Computed values

Task: estimate the DFT-PBEsol result for a (110)-oriented CaLaCuGa surface in F-43m, No. 216 (slab thickness = 12.8 Å).
Answer: surface energy σ 0.86 J/m2

Q: What does hybrid DFT (HSE06) give for a neutral Ba interstitial in Ba2TiNbO6 in Fm-3m (30-atom cell)?
A: The D(E) averaged from about 0.4 eV below to about 0.4 eV above EF is 0.203 states/eV per atom.

Q: What does DFT-PBEsol give for a (010)-oriented K2HgCl4 surface in C2/m, No. 12 (slab thickness = 6.2 Å)?
A: The ionization potential (IP) is 5.60 eV.

Task: estimate the PET-MAD-S 1.6 (machine-learned potential) result for ordered BaHf0.5Zr0.5F6 in C222, No. 21.
Answer: highest zone-center phonon frequency of the computed cell 562.5 1/cm and formation energy referenced to the Cmme phases of BaZrF6 and BaHfF6 -0.036 meV atom⁻¹

Q: What does DFT-PBEsol give for ordered Nb2Co3Si0.5Ge0.5 in P-6m2, No. 187?
A: The calculated bandgap energy is 0.00 eV.

Q: What does DFT (r2SCAN) give for Ca3Zn9InGa2 in Fmm2, No. 42?
A: The average bond length from In to its 5 closest atoms is 2.691 Å.

Q: What does DFT (LDA) give for ordered GaTe0.5Se0.5 in Pnma, No. 62?
A: The calculated bandgap energy is 0.44 eV.
When GaTe0.5Se0.5 (alloy, monoclinic, C2/m) is measured, the band gap is 1.8 eV (nanostructure, photoluminescence).

Task: estimate the DFT-PBEsol result for a (10-10)-oriented Cu2Si surface in P-62m, No. 189 (slab thickness = 21.9 Å).
Answer: calculated bandgap energy 0.00 eV

Q: What does OFR2 give for NiAgZn4 in C2/m?
A: The calculated bandgap energy is 0.00 eV.

Q: What does HISS give for tantalum incorporated on the molybdenum sublattice (next to 6 S) in Mo3ReS6Se2 in Imm2, No. 44 (1 out of 6)?
A: The D(E) averaged from about 0.4 eV below to about 0.4 eV above EF is 0.104 states/eV per atom.

Task: estimate the r²SCAN+rVV10 result for molybdenum incorporated on the antimony sublattice in double perovskite Ba2YSbO6 in Fm-3m, No. 225 (1 out of 4).
Answer: total spin magnetic moment of the cell 1 μ_B and highest spin magnetic moment among all atomic sites 0.610 μ_B

Q: What does DFT (r2SCAN) give for a (110)-oriented IrCoGe2 surface in Fm-3m, No. 225 (slab thickness = 6.3 Å)?
A: The surface energy σ is 0.80 J/m2.